Calculated properties

With M08-HX, we obtain for V substituting for Ta (site 1 of 2) in CuTaO3 (C2/m) (25% V) a calculated widest gap near the Fermi level of 5.064 eV and a calculated gap between filled and empty levels of 5.064 eV. Measurements on undoped CuTaO3 (R-3c) find a band gap of 2.23 eV (powder, diffuse reflectance). Calculations on Sn replacing S in CuCNS (P63mc, #186) (sublattice concentration 1/8) with LDA yield a largest spin moment on one atom of 0.005 μB. With OFR2, we obtain for a neutral Nb vacancy (site 4 of 5) in Ta2Nb9 (C2/m) (33-atom cell) a density of states within about 0.4 eV of the Fermi level of 1.366 states/eV per atom. Calculations on Ag replacing In in ZnIn2 (Fm-3m, #225) (sublattice concentration 1/16) with MACE-MPA-0 (machine-learned potential) yield a substitution energy of 0.1 eV. Calculations on alpha-OsP4 (P21/c, #14) with PBEsol yield a calculated smallest direct gap of 0.932 eV. As measured, OsP4 (h, triclinic, P-1) has a band gap of 0.6 eV (powder, 450 to 500 K, thermal gap, twice the resistivity activation energy, resistivity vs temperature). With r2SCAN+SOC, we obtain for a neutral Ti vacancy in TiNb2 (I4/mmm, #139) (27-atom simulation cell, Nb-rich chemical potentials) (remark: doubtful: it includes the strain energy of another functional's geometry) a formation energy of 2.4 eV. With HISS+SOC, we obtain for a (100) slab of SrMgHfPt2 (I-4m2, #119) (8.7 Å thick film) a calculated band gap of 0.0 eV. Calculations on a (11-20) slab of NiAgCu2 (R-3m, #166) (6.6 Å thick film) with LDA (remark: doubtful: it includes the strain energy of another functional's geometry) yield a surface energy of 2.1 J/m².